Simulation summary

We ran GGA-PBEsol on tetragonal W3MoO12 (#107) (at 6 GPa) (remark: doubtful) and found that its hole conductivity effective mass (directional harmonic mean) is 1.623 m₀.
We ran GGA-PBE on BaMgC2O6 (R-3c) and found that its energy difference ΔE with respect to the R-3m phase is -5.56 meV per atom.
When orthorhombic Sn2BiTaO6 (#25) is calculated with rVV10, the lowest Γ-point phonon frequency excluding acoustic modes (imaginary reported as negative) is -164.6 cm⁻¹.
We ran GGA-PBEsol on monoclinic MgCd3ZnTe5 (#8) (+2% biaxial strain in the (001) plane, other dimensions held) and found that its calculated energy band gap is 0.88 eV.
When CdZn2In2O6 (R3m) is calculated with HSE03, the calculated energy band gap is 1.50 eV.
We ran GGA-PBEsol on orthorhombic BaCaTi2O6 (#44) and found that its volume per atom is 12.2 Å³ per atom.
When tetragonal SrAl4 (#139) (+3% uniaxial strain along [001]) is calculated with r²SCAN (remark: doubtful), the density of electronic states g(E) within roughly 0.2 eV on either side of the Fermi level is 0.239 states/eV per atom.
When rhombohedral SnSb2Se2Te2 (#160) (+1% uniaxial strain along [1-100]) is calculated with rev-vdW-DF2, the length of lattice vector c is 40.01 Å, the mass per unit volume is 6.167 g/cm^3, the average nearest-neighbour interatomic distance is 2.938 Å, the min. Se–1NN distance is 2.841 Å, the longest Se bond length in the first coordination shell is 3.242 Å and the average strain perpendicular to the loading direction is -0.333 %.
We ran PET-MAD-S 1.6 (machine-learned potential) on AlSb (-1% uniaxial strain along [111]) and found that its volume per atom is 29.4 Å³ per atom. Experiment gives unstrained AlSb (F-43m) a volume of 28.86 Å³/atom (diffraction).
We ran GGA-PBE on a 2D form of In2SbAsSe3Te3 and found that its EA is 4.91 eV.
We ran r²SCAN on monoclinic AgAlMo2O8 (#3) (remark: doubtful: it includes the strain energy of another functional's geometry) and found that its ΔHf is -2.09 eV/atom.
We ran GGA-PBE on CsCl-type ScRu and found that its mass per unit volume is 7.309 g/cm^3, its average nearest-neighbour interatomic distance is 2.783 Å, its lattice parameter along the a axis is 3.213 Å and its mean distance d_avg of the 8 nearest atoms from the Ru site is 2.783 Å. Measurements on ScRu (Pm-3m) find a density of 7.4 g/cm³ (B2) and a = 3.203 Å (CsCl type).
We ran GGA-PBEsol on tetragonal NiAg2 (#139) (remark: doubtful) and found that its density of electronic states g(E) within roughly 0.2 eV on either side of the Fermi level is 0.664 states/eV per atom.
We ran GGA-PBEsol on MnRhSi (Pnma) and found that its net spin moment is 1.11 μB per atom.
We ran PET-OMAD-S (machine-learned potential) on triclinic TiGeSi2N4O2 (#1) (+2% uniaxial strain along [010], other dimensions held) and found that its E(ε) − E(0) is 3.328 meV per atom and its longitudinal stress in uniaxial tension (+) or compression (−) is 3.904 GPa.
When trigonal BaK2S2 (#164) is calculated with PBE+D3(BJ), the lowest Γ-point phonon frequency excluding acoustic modes (imaginary reported as negative) is 84.26 cm⁻¹.